[r²SCAN] PtCsFrH₂ (space group P4/mmm): volume = 27.1 Å³/atom
[PET-OMat-S (machine-learned potential)] Mn₃CoFe₂ (space group P2/m), at 4 GPa: volume = 10.5 Å³/atom
[r2SCAN+D3(BJ)] Al₄P₂AsSb (space group P3m1): volume = 22.9 Å³/atom
[PBEsol] NiPd₂Si₄ (space group C2/m) (remark: doubtful: it relaxed to a cell whose proportions differ from the given one's by over 8%): volume = 14.6 Å³/atom
[PET-OMat-S (machine-learned potential)] La3NbO7 (space group Pnma), -2.4% biaxial strain in the (100) plane: volume = 15.0 Å³/atom; vs experiment: unstrained La3NbO7 (Pnma): volume = 14.94 Å³/atom (diffraction)
[r2SCAN+D3(BJ)] VIrGe (space group P-42m): volume = 16.3 Å³/atom
[r²SCAN] Ti₄GeN₂ (space group Cmcm), -1.5% uniaxial strain along [100]: volume = 12.3 Å³/atom
[HSEsol] Zr2TaCu3 (space group P4/mmm): volume = 16.1 Å³/atom
[r2SCAN+D3(BJ)] C₁₄H₂₂Cl₂Cu₂N₄O₂ (space group P1̄), at 4 GPa: volume = 7.9 Å³/atom; vs experiment: C14H22Cl2Cu2N4O2 (P-1) at ambient pressure: volume = 9.98 Å³/atom (293 K, diffraction)
[PET-OMat-S (machine-learned potential)] Ba₃AsClBr₂ (space group P4/mmm): volume = 41.3 Å³/atom
[PBEsol] MoNb₂HfAs₄ (space group Pmm2): volume = 17.3 Å³/atom
[SevenNet-l3i5 (machine-learned potential)] Nb₃VC₂N₂ (space group P3m1): volume = 10.8 Å³/atom
[MACE-MPA-0 (machine-learned potential)] Ga2AlAs3 (space group Cmc21), Cmc21 order with 56% unlike pairs: volume = 23.6 Å³/atom
[HSE06] CuBS₂ (space group P2₁), -0.75% uniaxial strain along [001]: volume = 16.1 Å³/atom
[LDA] Hg₆S₄SeTe (space group P3m1): volume = 26.8 Å³/atom
[PET-OMat-S (machine-learned potential)] VTi₄N₄ (space group I4/m): volume = 10.3 Å³/atom
[AM05] CuIrW (space group I4mm): volume = 13.8 Å³/atom
[HSE06+D3(BJ)] C₅H₄Br₂OS₂ (space group C2/c), at 4 GPa: volume = 12.3 Å³/atom; vs experiment: C5H4Br2OS2 (C2/c) at ambient pressure: volume = 15.00 Å³/atom (100 K, diffraction)
[MACE-MPA-0 (machine-learned potential)] YSc4N5 (space group R-3m), -2% uniaxial strain along [1-100]: volume = 12.0 Å³/atom
[GFN1-xTB (tight binding)] GeSi₁₀C₅ (space group P3m1), at 8 GPa: volume = 13.0 Å³/atom
[SevenNet-0 (machine-learned potential)] NiCoVSi₃ (space group R3m), +1.5% uniaxial strain along [1-100]: volume = 13.4 Å³/atom
[PBEsol] Cu₂Rh₇Sr₃ (space group R3̄m): volume = 17.3 Å³/atom
[PBEsol] In₈NAs₇ (space group R3): volume = 23.8 Å³/atom
[LDA] TlInBiH (space group P3m1): volume = 23.8 Å³/atom
[r2SCAN+D3(BJ)] ZrS₃ (zirconium trisulfide) (space group Cmcm): volume = 21.2 Å³/atom
[PBEsol] AgLaMgSi₂ (space group I4̄m2): volume = 19.8 Å³/atom
[r²SCAN] MoO3 (space group P6/mmm): volume = 10.6 Å³/atom; vs experiment: MoO3 (Pnma): volume = 12.68 Å³/atom (293 K, diffraction)
[r²SCAN] Ag₃LaSb₂ (space group P3̄m1): volume = 23.9 Å³/atom
[HSE06] W2Ru7Ir (space group P3m1): volume = 13.8 Å³/atom
[r²SCAN] Si₈Ge₃C₃Sn₂ (space group Pm), at 3 GPa: volume = 17.4 Å³/atom
[PBEsol] Sn₆Se₅Te (space group P3̄m1): volume = 27.1 Å³/atom
[r²SCAN] In₂Pu (space group Fd3̄m): volume = 25.7 Å³/atom